Computed values

## Ti2CoCu (space group P4/mmm), applied [100]–[001] shear of +2.25%
PBEsol results
remark: doubtful
magnetic moment: 0.09 μB per atom

## Ti2Mo5CrN8 (space group P3m1), +1% biaxial strain in the (0001) plane
PBE results
strain normal to the (0001) plane: -0.550 %

## L11 NiCu (space group R-3m), pressure: 1.5 GPa
EAM (force field) results
volume: 11.2 Å³ per atom

## ordered Ta0.5Nb0.5P (space group Imm2), +0.75% strain applied along the [010] axis
PET-MAD-S 1.6 (machine-learned potential) results
volume: 15.9 Å³ per atom

## Y2InN3 (space group P-3m1), pressure: 15 GPa
r2SCAN results
volume: 12.9 Å³ per atom

## ordered InP0.4As0.4Sb0.2 (space group Imm2), (001) biaxial strain, ε = +3%
PET-OMAD-S+D3(BJ) (machine-learned potential) results
energy relative to the unstrained cell: 9.475 meV/atom
mean in-plane stress, positive in tension: 1.757 GPa

## PTeBiSe2, isolated sheet
r2SCAN results
remark: doubtful
electron affinity: 4.64 eV

## Ti2Ni2AlP (space group R3m)
PET-OMat-S+D3(BJ) (machine-learned potential) results
volume: 14.1 Å³ per atom

## ordered MoSe1.5Te0.5 (space group P-6m2), P3m1 site ordering, fraction of unlike pairs = 15%
PET-OMat-S+D3(BJ) (machine-learned potential) results
formation energy: -0.56 eV per atom

## In3GaP4 (space group R3m)
r2SCAN results
formation energy: -0.38 eV per atom

## Heusler Ni2VSn (space group Fm-3m)
PBEsol results
remark: doubtful
magnetic moment: 0.00 μB per atom

## anatase TiO2 (space group I41/amd), -0.75% strain applied along the [001] axis
GFN1-xTB (tight binding) results
volume: 10.1 Å³ per atom
lab value: unstrained TiO2 (I41/amd): volume 11.36 Å³/atom (diffraction)